DFT results

At the DD-r2SCANH with spin-orbit coupling level, monoclinic AuAgBr$_{4}$ in No. 15 shows a calculated electronic band gap of 1.3 eV.
According to r2SCAN+rVV10, tetragonal TlNi$_{2}$Ge$_{2}$ in No. 139 has a calculated electronic band gap of 0.0 eV.
At the HSE06 level, tetragonal CuLaOSe in No. 129 shows a calculated electronic band gap of 2.7 eV. In the lab, CuLaOSe (P4/nmm) shows a band gap of 2.8 eV (powder, diffuse reflectance absorption edge).
At the r2SCAN level, GdSc2B6 in C2/m shows a calculated electronic band gap of 0.0 eV.
At the HSE06 level, triclinic Al$_{2}$Hg$_{5}$I$_{2}$Cl$_{6}$ in No. 2 shows a calculated electronic band gap of 1.7 eV.
At the HSE06 level, tetragonal AuCuCs$_{2}$Cl$_{6}$ in No. 139 shows a calculated electronic band gap of 0.8 eV.
At the HSE06 level, hexagonal BiBaLi in No. 194 shows a calculated electronic band gap of 1.1 eV.
According to r2SCAN, cubic IrReV$_{2}$ in No. 225 (spin-restricted) has a calculated electronic band gap of 0.0 eV.
According to r2SCANh, La2ScGaO6 in P21/c has a calculated electronic band gap of 5.9 eV.
According to PBE, monoclinic Co$_{3}$Re$_{3}$W$_{2}$B$_{4}$ in No. 6 has a calculated electronic band gap of 0.0 eV.
According to HSEsol, trigonal Cd$_{3}$LiKS$_{4}$ in No. 156 has a calculated electronic band gap of 2.4 eV.
At the HSE06 level, monoclinic Rh$_{5}$TlS$_{8}$ in No. 12 shows a calculated electronic band gap of 1.1 eV.
At the r2SCAN level, YRhIn in Pnma shows a calculated electronic band gap of 0.0 eV.
At the HSE06 level, thortveitite-type V$_{2}$Mn$_{2}$O$_{7}$ shows a calculated electronic band gap of 2.9 eV. In the lab, it shows a band gap of 1.75 eV (beta, monoclinic thortveitite-like, powder, UV-vis diffuse reflectance).
At the r2SCAN level, tetragonal Ni$_{2}$USi$_{2}$ in No. 129 shows a calculated electronic band gap of 0.0 eV. Experiment gives Ni2USi2 (ThCr2Si2 type, I4/mmm) a band gap of 0 eV (a metal, no gap).
According to HSEsol, KLiGeF6 in P31c has a calculated electronic band gap of 8.9 eV.
According to HSE06, tetragonal zircon BiVO4 in I41/amd has a calculated electronic band gap of 3.8 eV.
According to HSE06+D3, LaBiO2Se in Cmcm has a calculated electronic band gap of 2.9 eV.
At the PBE level, hexagonal TlMgLa in No. 186 shows a calculated electronic band gap of 0.0 eV.
According to r2SCAN+rVV10, Cs3OI in Pm-3m has a calculated electronic band gap of 0.9 eV.
According to HSE06, monoclinic WYO$_{4}$Br in No. 12 has a calculated electronic band gap of 3.4 eV.
At the HSE06 level, CsPbCl3 in P21/m shows a calculated electronic band gap of 4.0 eV.
According to r2SCAN, CuZnBeSe3 in Cc has a calculated electronic band gap of 0.0 eV.
According to GW (G0W0 from r2SCAN), tetragonal Ca$_{2}$Ba$_{2}$As$_{2}$O in No. 139 has a calculated electronic band gap of 1.5 eV.